{"compound": "Ga3Zr3Hf2", "space_group": "P6_3/mcm", "method": "PBEsol", "energy of formation [eV per atom]": -0.52}
{"compound": "Ni4YB", "space_group": "P6/mmm", "method": "PBEsol", "energy of formation [eV per atom]": -0.51}
{"compound": "hexagonal Mn3Sn", "space_group": "P63/mmc", "method": "r2SCAN", "energy of formation [eV per atom]": -0.04}
{"compound": "TbNi2Al3", "space_group": "P6/mmm", "method": "r2SCAN", "energy of formation [eV per atom]": -0.69}
{"compound": "MnCdO2", "space_group": "I-42d", "method": "r2SCAN+U", "energy of formation [eV per atom]": -1.59}
{"compound": "K4Sn3Nb8O24", "space_group": "R3m", "method": "r2SCAN", "energy of formation [eV per atom]": -2.54}
{"compound": "Be2La2SiO7", "space_group": "C2/c", "method": "HSE06", "energy of formation [eV per atom]": -3.23}
{"compound": "GaAl2C", "space_group": "P3m1", "method": "r2SCAN", "energy of formation [eV per atom]": -0.06}
{"compound": "MoBaO3", "space_group": "P4/mmm", "method": "r2SCAN+U", "energy of formation [eV per atom]": -2.64, "experimental value": "MoBaO3 (Pm-3m): formation enthalpy -1227 kJ/mol (give or take 0.031, at 298 K, by bomb calorimetry and emf)"}
{"compound": "Cd4Ba9Sb8Te", "space_group": "Pmc2_1", "method": "r2SCAN+rVV10", "energy of formation [eV per atom]": -1.15}
{"compound": "TlAg7Se", "space_group": "P4/nmm", "method": "r2SCAN+rVV10", "energy of formation [eV per atom]": -0.09}
{"compound": "CsIn5Te4O12Br8", "space_group": "P1", "method": "r2SCAN+rVV10", "energy of formation [eV per atom]": -1.35}